We ran PBE+D3(BJ) on SSe2 (C2) and found that its calculated minimum direct band gap is 1.030 eV. When AlCu6Ge (Pmm2) is calculated with PET-OMAD-S (machine-learned potential), the enthalpy of formation is -0.12 eV/atom. We ran DFT (r2SCAN) on O4TaY (I-4m2) (remark: doubtful: it includes the strain energy of another functional's geometry) and found that its enthalpy of formation is -3.49 eV/atom. In experiments on O4TaY (M' monoclinic, P2/c), the formation enthalpy is -2067 kJ/mol (powder, 298 K, oxide melt solution calorimetry with literature oxide enthalpies). When Ba2O6PrSb (Fm-3m) (under biaxial strain of +0.8% in the (110) plane) is calculated with DFT (PBEsol) (remark: doubtful: the average over energy may be far from the value at the Fermi level itself, and can even change the other way), the N(E) within ~0.2 eV of E_F is 0.574 states/eV per atom. We ran DFT (PBEsol) on CaCd2P2 (P-3m1) and found that its average volume per atom is 21.6 A^3/atom. As measured, it has a volume of 22.28 Å³/atom (diffraction). We ran DFT (PBEsol) on Ge3Mo2Si5Ta2 (Amm2) (with the lattice vectors of V2Mo2Ge3Si5) and found that its N(E) within ~0.4 eV of E_F is 0.266 states/eV per atom. When NbPtS2Se2 (P-6m2) is calculated with rev-vdW-DF2, the calculated band-gap energy is 0.00 eV. We ran DFT (PBE) on SrZn2Ge2 (I4/mmm) (+2% biaxial strain in the (001) plane) and found that its N(E) within ~0.2 eV of E_F is 0.235 states/eV per atom, its strain energy is 4.429 meV/atom and its direction-averaged in-plane stress σ_ip (positive for tension) is 1.656 GPa. When Ba3O9Ti2Zr (Amm2) is calculated with MACE-MPA-0+D3(BJ) (machine-learned potential), the enthalpy of formation is -3.36 eV/atom. When rock-salt LaSb (+2% biaxial strain parallel to (001), zero out-of-plane strain) is calculated with PET-OMat-S (machine-learned potential), the strain energy is 10.81 meV/atom and the direction-averaged in-plane stress σ_ip (positive for tension) is 2.347 GPa. We ran DFT (LDA) on HNaS (P2_1/m) (+3.6% [001]/[010] shear strain) (remark: without LO-TO splitting) and found that its highest optical phonon frequency at Γ is 2374 1/cm. When CN4Ta2Ti3 (Cm) is calculated with r2SCAN+rVV10 (remark: doubtful: it includes the strain energy of another functional's geometry), the enthalpy of formation is -1.30 eV/atom. When LiInCo4Se8 (F-43m) is calculated with DFT (PBEsol), the Hill-averaged shear modulus G_H is 32.13 GPa, the aggregate Young's modulus Y (VRH) is 85.11 GPa, the elastic tensor component C11 is 109.1 GPa, the elastic tensor component C12 is 66.72 GPa, the elastic tensor component C44 is 42.46 GPa and the ν_H is 0.325. We ran SevenNet-0 (machine-learned potential) on Sr4RhTaO8 (C2/m) and found that its Hill-averaged shear modulus G_H is 55.50 GPa and its aggregate Young's modulus Y (VRH) is 143.3 GPa. When cubic BaO3Zr (input structure: Amm2 (No. 38)) is calculated with DFT (PBE), the crystallographic density D_x is 6.042 g cm⁻³, the mean distance to the closest neighbouring atom is 2.293 Å, the lattice constant a is 4.236 Å and the minimum nearest-neighbour distance for Zr is 2.118 Å. As measured, it has a density of 6.232 g/cm³ (perovskite type, X-ray cell volume) and a = 4.199 Å (cubic perovskite). When CaI2 (Pnnm) (-0.8% [010] uniaxial strain) is calculated with DFT (LDA), the strain energy is 0.141 meV/atom and the σ (uniaxial, tension positive) is -0.147 GPa. When ordered Ga0.5Al0.5Sb (C2/m) (under biaxial strain of +2% in the (001) plane) is calculated with DFT (PBE), the average volume per atom is 24.3 A^3/atom. We ran GFN1-xTB (tight binding) on CNTi2 (C2/m) and found that its relative energy E_rel (reference: Cm ordering) is 1.712 meV/atom. We ran PBE0@PBE on WMoO6 (Imma) (+1.5% uniaxial strain along [010]) and found that its calculated minimum direct band gap is 2.391 eV. When C2N4Nb3W3 (Cm) (under biaxial strain of +2.25% in the (001) plane) is calculated with DFT (PBE), the average volume per atom is 10.9 A^3/atom. We ran DFT (PBEsol) on YSc3GaN5 (Cm) and found that its average volume per atom is 11.6 A^3/atom. When Ga2S4Zn (P1) is calculated with PBE0 (remark: doubtful: it includes the strain energy of another functional's geometry), the relative energy E_rel (reference: I-4 ordering) is 22.09 meV/atom. We ran DFT (PBE) on Ag4Li2PbZn (R-3m) (under biaxial strain of -2.4% in the (0001) plane) and found that its N(E) within ~0.2 eV of E_F is 0.284 states/eV per atom, its strain energy is 8.104 meV/atom and its direction-averaged in-plane stress σ_ip (positive for tension) is -2.818 GPa. We ran SevenNet-l3i5 (machine-learned potential) on MnNiP2 (P-3m1) and found that its average volume per atom is 12.5 A^3/atom. We ran LDA+U on AlBi2FeO6 (R3) ([0001] axis strained by +3%, remaining dimensions unchanged) and found that its hole effective mass (harmonic mean over directions) is 2.169 m0 and its maximum atom-resolved spin moment is 4.187 μ_B. When CoCuNi2 (P2/m) (under biaxial strain of -3.6% in the (010) plane) is calculated with DFT (PBE), the total magnetic moment per atom is 0.66 μ_B/atom. We ran DFT (PBEsol) on Hf2O9SnSr3 (P-3m1) and found that its average volume per atom is 13.6 A^3/atom. When CsHfI6Rb (F-43m) is calculated with DFT (PBE), the average volume per atom is 47.0 A^3/atom. When wurtzite ZnO (P63mc) (+0.5% uniaxial strain along [11-20]) is calculated with PET-MAD-S 1.6 (machine-learned potential) (remark: without LO-TO splitting), the highest optical phonon frequency at Γ is 543 1/cm. Measurements on unstrained ZnO (P63mc) find a highest zone-centre phonon of 551.7 cm⁻¹ (single crystal, 10 K, inelastic neutron scattering). When GaN2Y (R-3m) is calculated with WC, the conduction-band effective mass is 0.40 m0. When S3SeSnTi (P3m1) is calculated with PBE+D3(BJ), the calculated band-gap energy is 0.00 eV. We ran DFT (PBE) on TiTa (Cmmm) (on the lattice of TiMo) (remark: without LO-TO splitting) and found that its highest optical phonon frequency at Γ is 239 1/cm.